Simulation summary

Calculations on cubic double perovskite NbYBa2O6 with DFT (r2SCAN) (remark: without LO-TO splitting) yield an ω_max(Γ) of 808 cm^-1. Experimentally, it has a highest zone-centre phonon of 806 cm⁻¹ (powder, Raman).
With DFT-PBEsol, we obtain for aluminum oxide (Al2O3) in R3m, No. 160 ((0001)-plane biaxial strain: +0.75%) (remark: without LO-TO splitting) an ω_max(Γ) of 809 cm^-1. When unstrained Al2O3 (corundum, R-3c) is measured, the highest zone-centre phonon is 751 cm⁻¹ (ceramic, Raman backscattering).
Calculations on W4Ag3 in Fmm2 with SevenNet-l3i5 (machine-learned potential) (remark: without LO-TO splitting) yield an ω_max(Γ) of 211 cm^-1.
Calculations on IrPt7Ge2Si6 in Pm with PET-OMat-S (machine-learned potential) (remark: without LO-TO splitting) yield an ω_max(Γ) of 396 cm^-1.
Calculations on A15 Mo3Si with DFT (r2SCAN) (remark: without LO-TO splitting) yield an ω_max(Γ) of 339 cm^-1.
With MACE-MPA-0+D3(BJ) (machine-learned potential), we obtain for CdZnSSe in P3m1 (remark: without LO-TO splitting) an ω_max(Γ) of 272 cm^-1.
With PET-OMAD-S (machine-learned potential), we obtain for scandium indium nitride (ScInN2) in Cm, No. 8 (remark: without LO-TO splitting) an ω_max(Γ) of 579 cm^-1.
Calculations on rock-salt HfC in Fm-3m with DFT-PBEsol (remark: without LO-TO splitting) yield an ω_max(Γ) of 450 cm^-1.
Calculations on WMoS4 in Pm (+1% biaxial strain in the (001) plane) with PBE+D3(BJ) (remark: without LO-TO splitting) yield an ω_max(Γ) of 447 cm^-1.
Calculations on D022 NbAl3 in I4/mmm (+1.2% uniaxial strain along [001]) with SevenNet-0 (machine-learned potential) (remark: without LO-TO splitting) yield an ω_max(Γ) of 316 cm^-1.
With SevenNet-0 (machine-learned potential), we obtain for Nb2GeO6 in P-3m1 (remark: without LO-TO splitting) an ω_max(Γ) of 660 cm^-1.
With PET-MAD-S 1.6+D3(BJ) (machine-learned potential), we obtain for ScSbSe2Te in P2/m, No. 10 (remark: without LO-TO splitting) an ω_max(Γ) of 258 cm^-1.
Calculations on 2H-SiGe (-2% axial strain in the [1-100] direction) with DFT-PBE (remark: without LO-TO splitting) yield an ω_max(Γ) of 404 cm^-1. Experiment gives Si0.5Ge0.5 (diamond-type random alloy, Fd-3m) a highest zone-centre phonon of 490 cm⁻¹ (film, 300 K, Raman scattering).
With DFT (r2SCAN), we obtain for 1T-PdTe2 (under 6 GPa pressure) (remark: without LO-TO splitting) an ω_max(Γ) of 192 cm^-1.
With SevenNet-0 (machine-learned potential), we obtain for RuSi in P213 (on the lattice of CoSi) (remark: without LO-TO splitting) an ω_max(Γ) of 515 cm^-1.
Calculations on AlGa2AsSb2 in P3m1, No. 156 with DFT-PBEsol (remark: without LO-TO splitting) yield an ω_max(Γ) of 317 cm^-1.
With DFT-PBEsol, we obtain for L12 Ga3Lu (remark: without LO-TO splitting) an ω_max(Γ) of 187 cm^-1.
With r2SCAN+D4, we obtain for Li4AsH in I41/a, No. 88 (remark: without LO-TO splitting) an ω_max(Γ) of 927 cm^-1.
With SevenNet-0 (machine-learned potential), we obtain for In2CaAsP in P63mc, No. 186 (remark: without LO-TO splitting) an ω_max(Γ) of 229 cm^-1.
Calculations on cesium bromide (CsBr) in Fm-3m, No. 225 (at the lattice parameters of CsI) with DFT (LDA) (remark: without LO-TO splitting) yield an ω_max(Γ) of 49 cm^-1. Measurements on unstrained CsBr (Pm-3m) find a highest zone-centre phonon of 76.39 cm⁻¹ (measured phonon dispersion).
With DFT (LDA), we obtain for NaNCO in R3m, No. 160 (+2.4% axial strain in the [0001] direction) (remark: without LO-TO splitting) an ω_max(Γ) of 2282 cm^-1.
Calculations on PtAg3 intermetallic in Pm-3m, No. 221 with DFT-PBE (remark: without LO-TO splitting) yield an ω_max(Γ) of 170 cm^-1.
With MACE-MPA-0 (machine-learned potential), we obtain for calcium tin titanium oxide (CaSnTi2O6) in P4/mmm, No. 123 (remark: without LO-TO splitting) an ω_max(Γ) of 738 cm^-1.
Calculations on SnScSe2I in I-4m2, No. 119 with DFT-PBE (remark: without LO-TO splitting) yield an ω_max(Γ) of 238 cm^-1.
Calculations on AgCuAl2 intermetallic in P2/m, No. 10 with EAM (force field) (remark: doubtful: it relaxed to a cell whose proportions differ from the given one's by over 8%; without LO-TO splitting) yield an ω_max(Γ) of 314 cm^-1.
With SevenNet-0 (machine-learned potential), we obtain for YNa2Te2F in Cmmm, No. 65 (remark: without LO-TO splitting) an ω_max(Γ) of 162 cm^-1.
Calculations on NbGa2 intermetallic in P6/mmm, No. 191 with DFT-PBEsol (remark: without LO-TO splitting) yield an ω_max(Γ) of 217 cm^-1.
With DFT-PBEsol, we obtain for Sc4AlN5 in R-3m (remark: without LO-TO splitting) an ω_max(Γ) of 691 cm^-1.
With SevenNet-0 (machine-learned potential), we obtain for magnesium aluminum zirconium oxide (MgAl2ZrO6) in Imm2, No. 44 (remark: without LO-TO splitting) an ω_max(Γ) of 741 cm^-1.
With rVV10, we obtain for PbScAsBr2 in P-6m2, No. 187 (remark: without LO-TO splitting) an ω_max(Γ) of 306 cm^-1.
With DFT (r2SCAN), we obtain for Ga4P3As in Amm2, No. 38 (remark: without LO-TO splitting) an ω_max(Γ) of 363 cm^-1.
Calculations on niobium tin sulfide (NbSnS4) in P-6m2, No. 187 with optB88-vdW (remark: without LO-TO splitting) yield an ω_max(Γ) of 364 cm^-1.